Cl (#64), uniaxial strain ∥ [100]: +2.25%, transverse dimensions constant; HSE06+D3; calculated VBM–CBM gap: 4.40 eV
Co₃Pd₅ (#123); PBEsol+SOC; density of states within about 0.2 eV of the Fermi energy: 1.046 states/eV per atom; maximum site-projected spin moment: 1.962 μB; largest absolute orbital contribution to an atom's magnetic moment: 0.102 μB
Cu₃In₂Ge (#38); PET-OMAD-S (machine-learned potential) (remark: without LO-TO splitting); highest-frequency Γ mode without LO–TO splitting: 180 cm^-1
chalcopyrite CuAlS₂ (#122); HSE06 hybrid DFT; ΔHf: -0.97 eV atom⁻¹
Ti₄Mo₃ (#8), (010)-plane biaxial strain: +2%; GGA-PBEsol; calculated VBM–CBM gap: 0.00 eV
CuGaSiTe₄ (#82); PBEsol+D3(BJ); K0: 45 GPa
VNb₂Mn₃ (#139); MACE-MPA-0 (machine-learned potential); cell volume per atom: 13.7 Å³/atom
Na₂SnSeTe (#11); GGA-PBEsol; index of refraction at 589 nm: 3.047; k at 589 nm: 0.492; index of refraction at 193 nm: 1.261; k at 193 nm: 1.697
γ-Ni₂SiO₄, -1.5% [111] uniaxial strain; PBEsol+DMFT; highest long-lived on-site d-electron moment in the paramagnetic (PM) phase: 1.878 μB; highest instantaneous on-site magnetic moment of the d electrons: 1.910 μB
L12 FePd₃ (#221); GGA-PBEsol; density of states within about 0.2 eV of the Fermi energy: 0.851 states/eV per atom; average Fermi velocity: 2.780 10⁵ m/s; spin polarization around the Fermi energy: -50.97 %; maximum site-projected spin moment: 3.332 μB [observed: ordered moment 2.7 μB (Cu3Au type, for Fe)]
K₃In₂Br₅ (#139); r2SCAN meta-GGA; calculated VBM–CBM gap: 2.07 eV
Ge3Pb4C5 (P3m1); LAK (remark: doubtful: it includes the strain energy of another functional's geometry); ΔHf: 1.06 eV atom⁻¹
BiTeSe₃ (#11), at p = 1.5 GPa; BEEF-vdW; density of states within about 0.2 eV of the Fermi energy: 0.380 states/eV per atom
RuSn₂ (#140); GGA-PBEsol; cell volume per atom: 19.2 Å³/atom [observed: volume 19.37 Å³/atom (diffraction)]
MgPbHg₆Se₈ (#6); r2SCAN meta-GGA; average of the 4 shortest interatomic distances from the Mg site: 2.604 Å
TmMn₂Ge₂ (#139); HSE03; calculated VBM–CBM gap: 0.00 eV
Ga₄AlN₂As₃ (#160), -1% [1-100] uniaxial strain; r2SCAN meta-GGA; a-axis length: 3.648 Å; unit-cell edge length c: 45.60 Å; ρ: 5.257 g/cc; ⟨dNN⟩: 2.165 Å; shortest center-to-vertex distance in the As coordination polyhedron: 2.337 Å; distance from As to its farthest first-shell neighbor: 2.445 Å
VCoSi (Pnma), +1% biaxial strain in the (010) plane; MACE-MPA-0 (machine-learned potential); E_strain: 1.543 meV atom⁻¹; average in-plane stress (tensile positive): 1.906 GPa
SrBi₂O₆ (#162); HSE06 hybrid DFT; average electron effective mass: 0.40 mₑ
BaSrCaPbSe₄ (#1); HSE06 hybrid DFT; ΔHf: -1.82 eV atom⁻¹
CdZn3S3Se (Cm), on the lattice of MgZn3S3Se; HSE06 hybrid DFT; calculated smallest valence-to-conduction band gap at the same k-point: 2.741 eV
Ta₃W₄ (#160); EAM (force field); C44: 104.4 GPa; VRH Poisson's ratio: 0.308; aggregate compressional wave velocity VP: 4.709 km s⁻¹; S-wave velocity of the polycrystalline material: 2.481 km s⁻¹; elastic Debye temperature θD: 323.4 K
CuZnS₂ (#156); GGA-PBEsol; R(589 nm): 4.163 %; index of refraction at 589 nm: 1.281; k at 589 nm: 0.379; index of refraction at 193 nm: 2.408; k at 193 nm: 1.793
CoCu₃Al₆ (#156), -0.5% [1-100] uniaxial strain; GGA-PBEsol; density of states within about 0.2 eV of the Fermi energy: 0.192 states/eV per atom; E_strain: 0.235 meV atom⁻¹; uniaxial stress σ (positive in tension): -0.960 GPa
C₇H₈Cl₂O₄ (#5); HSE06+D3; shortest center-to-vertex distance in the Cl coordination polyhedron: 1.755 Å; distance from Cl to its farthest first-shell neighbor: 1.758 Å
L10 TiRh, +2% (001) biaxial strain, out-of-plane dimension fixed; CHGNet 0.3.0 (machine-learned potential); E_strain: 12.40 meV atom⁻¹; average in-plane stress (tensile positive): 5.586 GPa
YCo₂Mg₃ (#191); r2SCAN meta-GGA; ρ: 4.000 g/cc; ⟨dNN⟩: 2.748 Å; a-axis length: 5.696 Å; unit-cell edge length c: 4.131 Å; average of the 6 shortest interatomic distances from the Co site: 2.640 Å
TlCrO₂Cl₂ (#25), ferromagnetic; GGA-PBEsol; maximum site-projected spin moment: 3.060 μB
Hf₂Mn (#139), using the Ta₂Mn cell parameters; PET-OMat-S (machine-learned potential); K0: 196 GPa
C₆H₁₂Se₂ (#2), at p = 1.5 GPa; r2SCAN+D3(BJ); average electron effective mass: 2.23 mₑ
Ge2Sb2Se5 (Cm), +1.5% uniaxial strain along [100]; r2SCAN meta-GGA; a-axis length: 12.92 Å; b: 5.706 Å
Sc₂LiAgSe₄ (#46); GGA-PBEsol; calculated smallest valence-to-conduction band gap at the same k-point: 0.760 eV